Simulation summary

At the DFT (PBEsol) level, zinc thioaluminate (I-4) shows a cell volume per atom of 20 Å³ per atom. Measurements on ZnAl2S4 (Fd-3m) find a volume of 17.88 Å³/atom (diffraction).
According to CHGNet 0.3.0 (machine-learned potential), aluminum (I4/mmm) has a cell volume per atom of 19 Å³ per atom. Experiment gives Al (Fm-3m) a volume of 16.60 Å³/atom (diffraction).
At the Stillinger-Weber (force field) level, ordered Cd0.5Hg0.5S0.2Se0.8 (Cm) shows a cell volume per atom of 27 Å³ per atom.
According to Stillinger-Weber (force field), ordered HgSe0.5Te0.5 (P3m1) (+2% uniaxial strain along [11-20]) has a cell volume per atom of 31 Å³ per atom.
At the SevenNet-0 (machine-learned potential) level, SnPbHf2O6 (Amm2) (-1% biaxial strain in the (010) plane) shows a cell volume per atom of 14 Å³ per atom.
At the PET-OMat-S (machine-learned potential) level, ScRu2 (P6_3/mmc) shows a cell volume per atom of 16 Å³ per atom.
According to PET-OMAD-S (machine-learned potential), θ-Al2O3 (C2/m) (+0.5% biaxial strain in the (001) plane) has a cell volume per atom of 10 Å³ per atom. Experimentally, unstrained Al2O3 (C2/m) has a volume of 9.37 Å³/atom (diffraction).
According to PBE+D3, Li7Au2N3 (R-3m) has a cell volume per atom of 11 Å³ per atom.
According to r2SCAN meta-GGA, LiPbGe (P6_3/mmc) has a cell volume per atom of 22 Å³ per atom.
According to Stillinger-Weber (force field), ordered CdS0.25Se0.5Te0.25 (Pm) has a cell volume per atom of 28 Å³ per atom.
At the r2SCAN+D3(BJ) level, Pd3Ag3Sn2 (P4mm) (at 10 GPa) shows a cell volume per atom of 16 Å³ per atom.
According to MACE-MPA-0 (machine-learned potential), SbBa3 (Fm-3m) has a cell volume per atom of 43 Å³ per atom.
At the DFT (PBEsol) level, CsCl-type ScCd shows a cell volume per atom of 21 Å³ per atom.
At the DFT (PBE) level, ordered GeS0.5Te0.5 (P4/mmm) (at 6 GPa) shows a cell volume per atom of 22 Å³ per atom.
According to PET-OMat-S (machine-learned potential), Co3Ni5B4 (Amm2) (-3% biaxial strain in the (001) plane) has a cell volume per atom of 8 Å³ per atom.
At the GFN1-xTB (tight binding) level, Ga3PAs2 (P3m1) (P3m1 order with 33% unlike pairs) shows a cell volume per atom of 23 Å³ per atom.